* geikielite (MgTiO₃) in No. 148: r²SCAN (remark: without LO-TO splitting) top optical phonon 715 cm-1; vs measured: highest zone-centre phonon = 714 cm⁻¹ (powder, 293 K, Raman spectroscopy)
* CuVO₃ in No. 8: r²SCAN (remark: doubtful) mean electronic relative permittivity 7.239, long-wavelength refractive index (mean over directions) 2.691
* MoNiAl₂ in No. 225: EAM (force field) (remark: without LO-TO splitting) top optical phonon 233 cm-1
* TaRh2Ga in P4/mmm, on the lattice of VRh2Ga: HSE06 density of states within about 0.2 eV of the Fermi level 0.337 states/eV per atom, mean Fermi velocity 8.270 10⁵ m/s
* KRb₂CuO₂ in No. 139: SOGGA energy of formation -0.95 eV/atom
* WNbAl₁₀ in No. 149: PBEsol density of states within about 0.4 eV of the Fermi level 0.419 states/eV per atom, shear modulus (Hill average) 90.52 GPa, Young's modulus (Hill average) 217.9 GPa, elastic constant C11 229.0 GPa, elastic constant C12 63.86 GPa, elastic constant C13 64.08 GPa
* Ta₃Sn₂PbSe₆ in No. 189: PBEsol bulk modulus 66 GPa
* α-cristobalite GeO₂: PBEsol0 calculated band gap 6.13 eV; vs measured: GeO2 (rutile, P42/mnm): band gap = 4.68 eV
* CsLiHgSe₂ in No. 119: PBEsol energy of formation -0.92 eV/atom
* hcp Tl: PBEsol lattice constant a 3.491 Å, lattice constant c 5.416 Å, density 11.87 g/cm³, mean distance to the nearest neighbour 3.376 Å; vs measured: a = 3.46, c = 5.53 Å (hexagonal), density = 11.84 g/cm³ (293 K)
* ordered Ga₀.₅Al₀.₅As₀.₅Sb₀.₅ in No. 25, -1.6% (001) biaxial strain: SG4 (remark: doubtful: the gap is so narrow that the bands may be crossed or inverted) calculated band gap 0.07 eV
* BaLaCoO4 in I4mm: r²SCAN density of states within about 0.2 eV of the Fermi level 0.331 states/eV per atom, spin polarisation near the Fermi level -47.28 %, largest spin moment on one atom 2.334 μB